Calculated properties

According to DSH, CN (Pnnm) has a calculated largest eigenvalue gap in the neighborhood of the Fermi level of 5.970 eV and a calculated electronic gap between occupied and empty levels of 5.970 eV. According to HSE06, orthorhombic Ta2O5 (Cmmm) has a calculated largest eigenvalue gap in the neighborhood of the Fermi level of 3.660 eV and a calculated electronic gap between occupied and empty levels of 3.660 eV. In experiments on Ta2O5 (phase not stated), the band gap is 4.0 eV (n-type). At the HSE06 level, a neutral sulfur-on-hafnium antisite in orthorhombic YAgHfS4 (Imma) (calculated in a cell of 28 atoms) shows a calculated largest eigenvalue gap in the neighborhood of the Fermi level of 1.114 eV and a calculated electronic gap between occupied and empty levels of 1.114 eV. At the LDA level, phosphorus incorporated on the oxygen sublattice in alpha-PbO2-type GeO2 (1 out of 16) shows a calculated largest eigenvalue gap in the neighborhood of the Fermi level of 0.671 eV and a calculated electronic gap between occupied and empty levels of 0.000 eV. In experiments on undoped GeO2 (rutile, P42/mnm), the band gap is 4.68 eV (10 K, optical absorption). At the DD-r2SCANH level, a neutral selenium monovacancy (site 2 of 3) in monoclinic Zn7S4Se3 (Cm) (calculated in a cell of 28 atoms) shows a calculated largest eigenvalue gap in the neighborhood of the Fermi level of 2.444 eV and a calculated electronic gap between occupied and empty levels of 2.444 eV. According to DD-RSH-CAM, a neutral hydrogen monovacancy (site 2 of 3) in monoclinic MnC6N6H8O2 (C2/m) (calculated in a cell of 46 atoms) has a calculated largest eigenvalue gap in the neighborhood of the Fermi level of 5.531 eV, a calculated electronic gap between occupied and empty levels of 5.531 eV, a net spin magnetization integrated over the cell of 9 μ_B and a maximum atom-resolved spin moment of 4.542 μ_B. At the HSE06 level, antimony incorporated on the germanium sublattice in orthorhombic GeSi3 (Pmm2) (1 out of 8) shows a calculated largest eigenvalue gap in the neighborhood of the Fermi level of 0.517 eV and a calculated electronic gap between occupied and empty levels of 0.000 eV. According to HSE06, Sr2ZnS3 (Pnma) has a calculated largest eigenvalue gap in the neighborhood of the Fermi level of 3.380 eV and a calculated electronic gap between occupied and empty levels of 3.380 eV. According to HSE06, platinum incorporated on the silicon sublattice in orthorhombic Si2CN4 (Aea2) (dopant: Pt, 12.5%) has a calculated largest eigenvalue gap in the neighborhood of the Fermi level of 1.650 eV and a calculated electronic gap between occupied and empty levels of 1.650 eV. According to HSE06, a neutral titanium monovacancy in triclinic FeTi2O5 (P-1) (calculated in a cell of 32 atoms) (remark: doubtful: two programs disagree under PBEsol) has a calculated largest eigenvalue gap in the neighborhood of the Fermi level of 3.410 eV, a calculated electronic gap between occupied and empty levels of 3.410 eV and a net spin magnetization integrated over the cell of 0.000 μ_B. According to r2SCAN, aluminum incorporated on the thallium sublattice in monoclinic Na2TlFeO4 (P2/m) (1 out of 4) has a calculated largest eigenvalue gap in the neighborhood of the Fermi level of 1.385 eV and a calculated electronic gap between occupied and empty levels of 1.385 eV. At the HSE06+D3(BJ) level, trigonal HfTiPtS6 (P3m1) shows a calculated largest eigenvalue gap in the neighborhood of the Fermi level of 0.620 eV and a calculated electronic gap between occupied and empty levels of 0.620 eV.